Computed values

WTa₁₀ (space group C2/m, no. 12) was studied in r2SCAN meta-GGA, where its lattice constant a equals 13.58 Å, its lattice constant b equals 4.656 Å, its lattice constant c equals 7.163 Å, its density equals 16.89 g/cm³, its mean distance to the nearest neighbour equals 2.814 Å and its β of the conventional cell equals 120.0 °.

The point defect Pb_In in In₂Hf₅ (space group P1̄, no. 2) (1 in 8) was studied in DFT (PBEsol), where its lattice constant a equals 3.110 Å, its lattice constant b equals 7.010 Å, its lattice constant c equals 7.651 Å, its mean distance from the doped site to its 12 nearest neighbours equals 3.154 Å and its change in volume per atom equals 0.450 %.

Within r2SCAN meta-GGA, the point defect Ge_Al (site 1 of 3) in Al₃Ga₃P₅Sb (space group Cm, no. 8) (1 in 9) is found to have a lattice constant a of 17.14 Å, a lattice constant b of 3.960 Å, a lattice constant c of 7.910 Å, a mean distance from the doped site to its 4 nearest neighbours of 2.406 Å and a change in volume per atom of 0.258 %.

ZrTi3Pt4Si4 (space group Pm) was studied in r2SCAN meta-GGA, where its lattice constant a equals 6.433 Å, its lattice constant b equals 3.822 Å and its lattice constant c equals 7.402 Å.

Re substituting for In in Bi2Te3-type In2Te3 (space group R-3m) (1 in 14) was studied in r2SCAN+rVV10, where its lattice constant a equals 4.274 Å, its lattice constant c equals 29.43 Å, its mean distance from the doped site to its 6 nearest neighbours equals 2.699 Å and its change in volume per atom equals 0.707 %.

Within r2SCAN meta-GGA, Ni₂HfCa (space group P4/mmm, no. 123) is found to have a lattice constant a of 3.230 Å and a lattice constant c of 6.846 Å.

Within r2SCAN meta-GGA, N substituting for C (next to 6 Zr) in YZr3C2S2 (space group P3m1) (1 in 8) is found to have a lattice constant a of 3.476 Å, a lattice constant c of 12.39 Å, a mean distance from the doped site to its 6 nearest neighbours of 2.346 Å and a change in volume per atom of -0.531 %.

Within DFT (PBEsol), Br substituting for N in Co3N (space group P6322) (1 in 6) is found to have a lattice constant a of 4.681 Å, a lattice constant c of 4.188 Å, a mean distance from the doped site to its 6 nearest neighbours of 2.170 Å and a change in volume per atom of 7.754 %.

Within r2SCAN meta-GGA, CuBaSi₂P₃ (space group P2₁/m, no. 11) is found to have a lattice constant a of 4.556 Å, a lattice constant b of 10.20 Å and a lattice constant c of 6.965 Å.

Zn₂Pt₇Ca₃ (space group C2/m, no. 12) was studied in r2SCAN meta-GGA, where its lattice constant a equals 9.469 Å, its lattice constant b equals 5.468 Å and its lattice constant c equals 8.980 Å.

S substituting for Te (3-fold site) in RuFeTe4 (space group P2/m) (1 in 16) was studied in r2SCAN meta-GGA, where its lattice constant a equals 5.260 Å, its lattice constant b equals 3.936 Å, its lattice constant c equals 6.309 Å, its mean distance from the doped site to its 3 nearest neighbours equals 2.489 Å and its change in volume per atom equals -1.927 %.

VTi₇C₄ (space group R3m, no. 160) was studied in r2SCAN meta-GGA, where its lattice constant a equals 6.040 Å and its lattice constant c equals 14.86 Å.

Within r2SCAN meta-GGA, chalcopyrite magnesium germanium diphosphide is found to have a lattice constant a of 5.759 Å and a lattice constant c of 10.61 Å.

Zn substituting for Al (site 2 of 4) in Al7P2As5 (space group I-4m2) (1 in 14) was studied in r2SCAN meta-GGA, where its lattice constant a equals 3.964 Å, its lattice constant c equals 39.49 Å, its mean distance from the doped site to its 4 nearest neighbours equals 2.431 Å and its change in volume per atom equals -0.097 %.

TlLaSeTe (space group R3m, no. 160) was studied in HSE06 hybrid DFT, where its lattice constant a equals 4.534 Å and its lattice constant c equals 23.81 Å.

lead metastannate (space group C2/c, no. 15) was studied in r2SCAN meta-GGA, where its lattice constant a equals 9.950 Å, its lattice constant b equals 5.773 Å and its lattice constant c equals 9.984 Å.

As measured, Ba2N (R-3m) has a = 4.029, c = 22.425 Å (293 K, diffraction). Within r2SCAN meta-GGA, dibarium nitride (space group R3̄m, no. 166) is found to have a lattice constant a of 4.010 Å, a lattice constant c of 22.93 Å, a density of 4.505 g/cm³, a mean distance to the nearest neighbour of 2.752 Å and a shortest distance between two atoms of 2.752 Å.

Within r2SCAN meta-GGA, C substituting for O in cubic antiperovskite Ca3GeO (space group Pm-3m) (1 in 8) is found to have a lattice constant a of 4.733 Å, a mean distance from the doped site to its 6 nearest neighbours of 2.365 Å and a change in volume per atom of 1.801 %.

W substituting for Nb in Hf4NbC5 (space group I4/m) (1 in 4) was studied in r2SCAN meta-GGA, where its lattice constant a equals 7.265 Å, its lattice constant c equals 4.597 Å, its mean distance from the doped site to its 6 nearest neighbours equals 2.248 Å and its change in volume per atom equals -0.592 %.

Within DFT (PBEsol), the point defect Zn_Ag (3-fold site) in Ag₂SiS₃ (space group P2₁/c, no. 14) (1 in 8) is found to have a lattice constant a of 6.596 Å, a lattice constant b of 6.488 Å, a lattice constant c of 13.16 Å, a mean distance from the doped site to its 3 nearest neighbours of 2.363 Å and a change in volume per atom of 0.309 %.

Within DFT (PBEsol), Ga substituting for Sn in UPt2Sn (space group P63/mmc) (1 in 8) is found to have a lattice constant a of 4.105 Å, a lattice constant c of 11.47 Å, a mean distance from the doped site to its 6 nearest neighbours of 2.670 Å and a change in volume per atom of -0.786 %.

La₂Mg₃Ba (space group P4/mmm, no. 123) was studied in r2SCAN meta-GGA, where its lattice constant a equals 4.072 Å, its lattice constant c equals 12.54 Å, its density equals 3.897 g/cm³, its mean distance to the nearest neighbour equals 3.508 Å and its shortest distance between two atoms equals 3.446 Å.

The point defect Al_In in InNb₂Hf₂ (space group I4/mmm, no. 139) (1 in 5) was studied in r2SCAN meta-GGA, where its lattice constant a equals 3.429 Å, its lattice constant c equals 17.05 Å, its mean distance from the doped site to its 14 nearest neighbours equals 3.199 Å and its change in volume per atom equals -1.101 %.

Cd substituting for Mn in Nb3MnS6 (space group P6322) (1 in 4) was studied in r2SCAN meta-GGA, where its lattice constant a equals 5.830 Å, its lattice constant c equals 12.77 Å, its mean distance from the doped site to its 6 nearest neighbours equals 2.676 Å and its change in volume per atom equals 1.910 %.

NiPt₂Ge₄ (space group R3̄m, no. 166) was studied in r2SCAN meta-GGA, where its lattice constant a equals 3.920 Å, its lattice constant c equals 26.18 Å, its density equals 10.57 g/cm³, its mean distance to the nearest neighbour equals 2.484 Å and its shortest distance between two atoms equals 2.476 Å.

Within r2SCAN meta-GGA, the point defect Sc_Cu in chalcopyrite copper indium ditelluride (1 in 8) (remark: doubtful: the k-mesh, or the interpolation on it, may be too coarse) is found to have a lattice constant a of 6.343 Å and a lattice constant c of 12.51 Å.

Within DFT (PBEsol), a (100) film of MgK₂GeSe₄ (about 12 Å thick (on the ordered crystal's own axes)) is found to have a lattice constant a of 6.643 Å, a lattice constant b of 7.936 Å, a mean distance to the nearest neighbour of 2.638 Å and a height between the outermost atoms of 10.59 Å.

MgYbGe (space group Pnma, no. 62) was studied in r2SCAN meta-GGA, where its lattice constant a equals 7.301 Å, its lattice constant b equals 4.365 Å and its lattice constant c equals 8.395 Å.

Within r2SCAN meta-GGA, CdSn₂PbTe₄ (space group Pmmm, no. 47) is found to have a lattice constant a of 4.469 Å, a lattice constant b of 6.370 Å, a lattice constant c of 8.947 Å, a density of 6.960 g/cm³, a mean distance to the nearest neighbour of 3.118 Å and a mean distance from Cd to its 6 nearest neighbours of 3.099 Å.

Within r2SCAN meta-GGA, the point defect P_C (site 6 of 8) in TiSi₇C₈ (space group Cm, no. 8) (1 in 16) is found to have a lattice constant a of 21.40 Å, a lattice constant b of 3.136 Å, a lattice constant c of 5.469 Å, a mean distance from the doped site to its 4 nearest neighbours of 2.183 Å and a change in volume per atom of 3.951 %.

Pt17AuAg9 (space group I4mm) was studied in r2SCAN meta-GGA, where its lattice constant a equals 8.286 Å and its lattice constant c equals 12.54 Å.

When W6Fe7 (R-3m) is measured, a = 4.755, c = 25.83 Å (μ). Within DFT (PBEsol), W6Fe7 (space group R-3m) (remark: doubtful) is found to have a lattice constant a of 4.693 Å, a lattice constant c of 25.63 Å, a density of 15.22 g/cm³, a mean distance to the nearest neighbour of 2.462 Å and a shortest distance between two atoms of 2.329 Å.